When Pd6AuPt in P4/mmm is calculated with SOGGA, the volume is 14.7 Å³ per atom.
When Ga$_{3}$SSe$_{2}$ in P3m1, trigonal (at 8 GPa) is calculated with PET-MAD-S 1.6+D3(BJ) (machine-learned potential), the volume is 20.2 Å³ per atom.
As measured, CuSn (P63/mmc) has a volume of 19.33 Å³/atom (diffraction). When CuSn in P6/mmm, hexagonal is calculated with DFT (r2SCAN), the volume is 19.1 Å³ per atom.
We ran DFT (PBEsol) on Pt$_{5}$Ru$_{3}$ in Cmmm, orthorhombic and found that its volume is 14.3 Å³ per atom.
In the lab, C28H16S2 (P21/c) at ambient pressure shows a volume of 10.14 Å³/atom (113 K, diffraction). When C$_{28}$H$_{16}$S$_{2}$ in P2$_{1}$/c, monoclinic (at 6 GPa) is calculated with HSE06+D3(BJ) (remark: doubtful: the cell isn't fully relaxed), the volume is 8.0 Å³ per atom.
When NbNdO4 (I41/a) is measured, the volume is 13.63 Å³/atom (diffraction). When NbNdO$_{4}$ in I4$_{1}$/a, tetragonal is calculated with PET-OMat-S (machine-learned potential), the volume is 13.9 Å³ per atom.
When Cl6GaSb (P21/c) is measured, the volume is 29.48 Å³/atom (diffraction). We ran SevenNet-0 (machine-learned potential) on Cl$_{6}$GaSb in R$\bar{3}$, rhombohedral and found that its volume is 26.7 Å³ per atom.
When MoS$_{2}$Se$_{2}$Te$_{2}$W$_{2}$ in P3m1, trigonal (+3% biaxial strain in the (0001) plane) is calculated with SevenNet-0+D3(BJ) (machine-learned potential), the volume is 21.8 Å³ per atom.